Calculated properties

PBEsol gives Al2O3 (R-3) a Voigt–Reuss–Hill shear modulus of 130.6 GPa, a Hill-averaged Young's modulus of 321.0 GPa, a relative energy vs. the C2/m polymorph of 36.28 meV atom⁻¹, a Hill-averaged Poisson ratio of 0.229 and a polycrystalline longitudinal sound velocity of 9.953 km/s. Experiment gives Al2O3 (R-3c) a shear modulus of 163.2 GPa (295 K, Voigt-Reuss-Hill average of measured elastic constants) and a Poisson's ratio of 0.25 (dense ceramic). Experiment gives Al2O3 (corundum, R-3c) a Young's modulus of 400 GPa and a longitudinal speed of sound of 10.83 km/s. SevenNet-0 (machine-learned potential) predicts that Cu2HgO4 (I41/amd) has a Voigt–Reuss–Hill shear modulus of 15.26 GPa, a Hill-averaged Young's modulus of 41.50 GPa, a C11 of 117.8 GPa, a C12 of 23.36 GPa, a C13 of 29.11 GPa and a C33 of 62.13 GPa. PET-OMat-S (machine-learned potential) gives trigonal Al3As2Sb (P3m1, #156) a Voigt–Reuss–Hill shear modulus of 34.05 GPa, a Hill-averaged Young's modulus of 85.64 GPa, a C11 of 108.0 GPa, a C12 of 34.98 GPa, a C13 of 30.44 GPa and a C33 of 123.0 GPa. PBEsol gives cubic SZn a Voigt–Reuss–Hill shear modulus of 34.54 GPa, a Hill-averaged Young's modulus of 90.64 GPa, a C11 of 108.2 GPa, a C12 of 66.45 GPa and a C44 of 48.40 GPa. Experimentally, it has a shear modulus of 33 GPa (cubic, polycrystal, 293 K), a Young's modulus of 74 GPa (polycrystal, CVD, treated at high temperature and pressure), a C11 of 100 GPa (sphalerite, single crystal, 298 K), a C12 of 64.6 GPa (cubic) and a C44 of 46.2 GPa (cubic SZn structure). rev-vdW-DF2 gives hexagonal BN (P-6m2, #187) a Voigt–Reuss–Hill shear modulus of 96.33 GPa, a Hill-averaged Young's modulus of 235.1 GPa and a relative energy vs. the P63/mmc polymorph of -2.37 meV atom⁻¹. Experimentally, BN (hexagonal, P63/mmc) has a Young's modulus of 84 GPa (ceramic). Experimentally, BN (zincblende, F-43m) has a shear modulus of 399 GPa (single crystal, Brillouin scattering). PET-OMAD-S (machine-learned potential) gives tetragonal Cd3SnTe4 (I4/mmm, #139) a Voigt–Reuss–Hill shear modulus of 23.31 GPa, a Hill-averaged Young's modulus of 60.45 GPa, an ω_max(Γ) of the simulation cell of 126.0 1/cm, a total energy with respect to the P4/mmm-ordered phase of -5.491 meV atom⁻¹, a Hill-averaged Poisson ratio of 0.296 and a polycrystalline longitudinal sound velocity of 3.340 km/s. PET-MAD-S 1.6 (machine-learned potential) gives SnSi4C3Ge2 (P3m1) a Voigt–Reuss–Hill shear modulus of 63.20 GPa, a Hill-averaged Young's modulus of 161.0 GPa, a C11 of 196.2 GPa, a C12 of 61.57 GPa, a C13 of 71.73 GPa and a C33 of 283.9 GPa. PBE predicts that galena (PbS) (started as rocksalt) has a Voigt–Reuss–Hill shear modulus of 29.19 GPa, a Hill-averaged Young's modulus of 73.60 GPa, a C11 of 125.8 GPa, a C12 of 14.00 GPa, a C44 of 18.31 GPa and a Hill-averaged Poisson ratio of 0.261. When it is measured, the shear modulus is 32.6 GPa (galena, isotropic mean value for mineral), the Young's modulus is 84 GPa (cubic, polycrystal, 293 K, isotropic average from single-crystal data), the C11 is 127 GPa (rock salt, 300 K), the C12 is 29.8 GPa (cubic), the C44 is 25 GPa (single crystal) and the Poisson's ratio is 0.27 (295 K, Voigt-Reuss-Hill average of measured elastic constants). PET-MAD-S 1.6 (machine-learned potential) predicts that monoclinic C2Ge2Si3Sn (Cm, #8) (remark: doubtful: it relaxed to a cell whose proportions differ from the given one's by over 8%) has a Voigt–Reuss–Hill shear modulus of 48.50 GPa and a Hill-averaged Young's modulus of 126.9 GPa. MACE-MPA-0 (machine-learned potential) predicts that monoclinic LaNbO8TaY (P2, #3) has a Voigt–Reuss–Hill shear modulus of 58.36 GPa, a Hill-averaged Young's modulus of 153.3 GPa, a Hill-averaged Poisson ratio of 0.314, a polycrystalline longitudinal sound velocity of 5.751 km/s, an aggregate shear-wave velocity VS of 2.997 km/s and a Debye temperature from elastic constants of 420.2 K. EAM (force field) predicts that Co5PtNi4 (P3m1) has a Voigt–Reuss–Hill shear modulus of 63.80 GPa, a Hill-averaged Young's modulus of 171.0 GPa, a C11 of 268.0 GPa, a C12 of 155.1 GPa, a C13 of 113.8 GPa and a C33 of 298.9 GPa. PET-OMat-S (machine-learned potential) predicts that C15 NaPt2 (Fd-3m, #227) has a Voigt–Reuss–Hill shear modulus of 55.62 GPa, a Hill-averaged Young's modulus of 144.5 GPa, a C11 of 178.1 GPa, a C12 of 90.57 GPa, a C44 of 65.30 GPa and a Hill-averaged Poisson ratio of 0.299. LDA gives tetragonal O6PbSr2Zr (P4/mmm, #123) (on the lattice of Ba2ZrPbO6) a Voigt–Reuss–Hill shear modulus of 72.38 GPa, a Hill-averaged Young's modulus of 183.0 GPa, a C11 of 222.9 GPa, a C12 of 103.5 GPa and a C13 of 62.91 GPa. MACE-MPA-0+D3(BJ) (machine-learned potential) gives trigonal HgS2Zn (P3m1, #156) a Voigt–Reuss–Hill shear modulus of 20.74 GPa, a Hill-averaged Young's modulus of 56.42 GPa, a C11 of 90.74 GPa, a C12 of 54.55 GPa, a C13 of 47.66 GPa and a C33 of 128.9 GPa. PET-OMat-S (machine-learned potential) gives GaRu3C (Pm-3m) a Voigt–Reuss–Hill shear modulus of 131.5 GPa, a Hill-averaged Young's modulus of 333.9 GPa, a C11 of 487.4 GPa, a C12 of 118.4 GPa, a C44 of 104.5 GPa and a Hill-averaged Poisson ratio of 0.270. MACE-MPA-0 (machine-learned potential) predicts that Ba2LaCu2InO7 (Pmm2) has a Voigt–Reuss–Hill shear modulus of 44.39 GPa, a Hill-averaged Young's modulus of 114.2 GPa, a Hill-averaged Poisson ratio of 0.286, a polycrystalline longitudinal sound velocity of 4.826 km/s, an aggregate shear-wave velocity VS of 2.641 km/s and a Debye temperature from elastic constants of 352.4 K. SevenNet-0 (machine-learned potential) predicts that TaVN2 (P-6) has a Voigt–Reuss–Hill shear modulus of 48.16 GPa, a Hill-averaged Young's modulus of 136.3 GPa, a C11 of 286.3 GPa, a C12 of 231.2 GPa, a C13 of 230.6 GPa and a C33 of 527.9 GPa. MACE-MPA-0 (machine-learned potential) gives rhombohedral Co3PtSi4 (R3, #146) a Voigt–Reuss–Hill shear modulus of 78.89 GPa, a Hill-averaged Young's modulus of 212.3 GPa, a C11 of 337.8 GPa, a C12 of 174.7 GPa, a C13 of 166.7 GPa and a C33 of 368.4 GPa. PET-MAD-S 1.6 (machine-learned potential) predicts that TaW4Nb3 (Cmmm) has a Voigt–Reuss–Hill shear modulus of 70.21 GPa, a Hill-averaged Young's modulus of 184.4 GPa, a Hill-averaged Poisson ratio of 0.314, a polycrystalline longitudinal sound velocity of 4.208 km/s, an aggregate shear-wave velocity VS of 2.193 km/s and a Debye temperature from elastic constants of 284.2 K. MACE-MPA-0 (machine-learned potential) gives tetragonal HfKLaO4 (P4/nmm, #129) a Voigt–Reuss–Hill shear modulus of 39.10 GPa, a Hill-averaged Young's modulus of 100.4 GPa, a C11 of 153.9 GPa, a C12 of 22.07 GPa, a C13 of 57.95 GPa and a C33 of 114.6 GPa. PET-OMat-S (machine-learned potential) gives monoclinic CdCoMg2O4 (Pm, #6) a Voigt–Reuss–Hill shear modulus of 34.53 GPa, a Hill-averaged Young's modulus of 93.70 GPa, a Hill-averaged Poisson ratio of 0.357, a polycrystalline longitudinal sound velocity of 5.933 km/s, an aggregate shear-wave velocity VS of 2.798 km/s and a Debye temperature from elastic constants of 395.0 K. rVV10 gives orthorhombic SeSn (Pnma, #62) a Voigt–Reuss–Hill shear modulus of 15.58 GPa, a Hill-averaged Young's modulus of 39.75 GPa and a Hill-averaged Poisson ratio of 0.276. In the lab, it shows a shear modulus of 16 GPa (α), a Young's modulus of 39 GPa (α) and a Poisson's ratio of 0.22 (α). PBE gives tetragonal Al2BiLaO6 (P4/mmm, #123) a Voigt–Reuss–Hill shear modulus of 121.4 GPa, a Hill-averaged Young's modulus of 300.4 GPa, a C11 of 317.0 GPa, a C12 of 127.6 GPa and a C13 of 126.7 GPa. MACE-MPA-0 (machine-learned potential) gives Hg6SSe4Te (P3m1) (on the lattice of Cd6SSe4Te) a Voigt–Reuss–Hill shear modulus of 11.73 GPa, a Hill-averaged Young's modulus of 32.27 GPa, a C11 of 59.65 GPa, a C12 of 38.66 GPa, a C13 of 30.93 GPa and a C33 of 69.34 GPa. PET-OMat-S (machine-learned potential) gives rhombohedral AgNb2Ru3 (R-3m, #166) a Voigt–Reuss–Hill shear modulus of 78.11 GPa, a Hill-averaged Young's modulus of 208.9 GPa, a C11 of 336.2 GPa, a C12 of 191.0 GPa, a C13 of 139.1 GPa and a C33 of 323.7 GPa. BLYP gives half-Heusler BiPtY a Voigt–Reuss–Hill shear modulus of 35.14 GPa, a Hill-averaged Young's modulus of 91.78 GPa, a C11 of 125.7 GPa, a C12 of 55.36 GPa, a C44 of 35.13 GPa and a Hill-averaged Poisson ratio of 0.306. SevenNet-0 (machine-learned potential) predicts that orthorhombic Mg2O8SSe (Amm2, #38) has a Voigt–Reuss–Hill shear modulus of 38.54 GPa and a Hill-averaged Young's modulus of 94.81 GPa. MACE-MPA-0 (machine-learned potential) predicts that In2GaP2As (P3m1) has a Voigt–Reuss–Hill shear modulus of 27.15 GPa, a Hill-averaged Young's modulus of 71.21 GPa, a C11 of 103.8 GPa, a C12 of 44.59 GPa, a C13 of 37.81 GPa and a C33 of 118.2 GPa. SevenNet-l3i5 (machine-learned potential) predicts that CuFe5Se6 (P-3m1) has a Voigt–Reuss–Hill shear modulus of 17.49 GPa, a Hill-averaged Young's modulus of 49.29 GPa, a C11 of 131.2 GPa, a C12 of 83.53 GPa, a C13 of 61.98 GPa and a C33 of 137.6 GPa. GFN1-xTB (tight binding) predicts that fcc Cu has a Voigt–Reuss–Hill shear modulus of 17.83 GPa, a Hill-averaged Young's modulus of 49.42 GPa, a C11 of 86.68 GPa, a C12 of 64.81 GPa and a C44 of 24.75 GPa. As measured, it has a shear modulus of 45 GPa (fcc), a Young's modulus of 123 GPa (approximate), a C11 of 176 GPa (fcc), a C12 of 122.1 GPa (single crystal, 298 K) and a C44 of 75 GPa (single crystal, 300 K). PBE predicts that defect chalcopyrite CdGa2Te4 (I-4, #82) has a Voigt–Reuss–Hill shear modulus of 15.26 GPa, a Hill-averaged Young's modulus of 38.09 GPa, a C11 of 37.70 GPa, a C12 of 15.24 GPa and a C13 of 20.40 GPa. EAM (force field) predicts that Fe2CoPt (Cmmm) has a Voigt–Reuss–Hill shear modulus of 43.91 GPa, a Hill-averaged Young's modulus of 121.3 GPa, a Hill-averaged Poisson ratio of 0.382, a polycrystalline longitudinal sound velocity of 4.246 km/s, an aggregate shear-wave velocity VS of 1.857 km/s and a Debye temperature from elastic constants of 273.2 K.